DFT results

Calculations on C16H12N2O8PtS4 in P-1 (at 6 GPa) with r2SCAN+D3(BJ) yield a mean atomic volume of 9.2 Å^3/atom. Measurements on C16H12N2O8PtS4 (P-1) at ambient pressure find a volume of 11.49 Å³/atom (173 K, diffraction). Calculations on Au<sub>4</sub>Ag<sub>3</sub>CdIn in #1 with PET-OMat-S (machine-learned potential) yield a mean atomic volume of 18.6 Å^3/atom. Calculations on MnB<sub>2</sub>GeO<sub>6</sub> in #148 (spin-unpolarized) with GGA-PBEsol yield a mean atomic volume of 8.3 Å^3/atom. With MS2, we obtain for SrP<sub>6</sub> in #221 a mean atomic volume of 29.4 Å^3/atom. Calculations on Ti<sub>2</sub>Rh in #139 (P = 7.5 GPa) with GGA-PBEsol yield a mean atomic volume of 14.3 Å^3/atom. Calculations on TaAs in #109 (under uniaxial strain of +1% in the [100] direction) with optPBE-vdW yield a mean atomic volume of 17.9 Å^3/atom. With r²SCAN, we obtain for MnCoGe in I4mm (remark: doubtful: it relaxed to a cell whose proportions differ from the given one's by over 8%) a mean atomic volume of 13.2 Å^3/atom. With GGA-PBEsol, we obtain for SnGe<sub>5</sub>Se<sub>5</sub>Te in #156 a mean atomic volume of 23.1 Å^3/atom. Calculations on δ-AuSn in P63/mmc (-1.5% uniaxial strain along [0001]) with GGA-PBEsol yield a mean atomic volume of 22.4 Å^3/atom. In experiments on unstrained AuSn (P63/mmc), the volume is 22.35 Å³/atom (diffraction). With PET-OMat-S (machine-learned potential), we obtain for CaInVF<sub>6</sub> in #149 a mean atomic volume of 18.6 Å^3/atom. Calculations on PbSnO<sub>3</sub> in #227 (P = 6 GPa) with HISS yield a mean atomic volume of 14.1 Å^3/atom. As measured, PbSnO3 (Fd-3m) at ambient pressure has a volume of 15.39 Å³/atom (diffraction). With r²SCAN, we obtain for Ga<sub>5</sub>NPAs<sub>3</sub> in #1 (P1 site ordering, fraction of unlike pairs = 40%) a mean atomic volume of 19.6 Å^3/atom. Calculations on CBrN in P4/nmm (at 1 GPa) with PBEsol+D3(BJ) yield a mean atomic volume of 19.2 Å^3/atom. Calculations on SrPbH<sub>2</sub>O<sub>2</sub>ClBr in #156 with r²SCAN yield a mean atomic volume of 19.5 Å^3/atom. Calculations on L10 NbIr (under uniaxial strain of -1% in the [001] direction) with DFT-LDA yield a mean atomic volume of 15.3 Å^3/atom. Measurements on unstrained NbIr (P4/mmm) find a volume of 15.68 Å³/atom (diffraction). With PET-OMat-S (machine-learned potential), we obtain for Nb<sub>3</sub>Sb<sub>2</sub> in #166 a mean atomic volume of 21.6 Å^3/atom.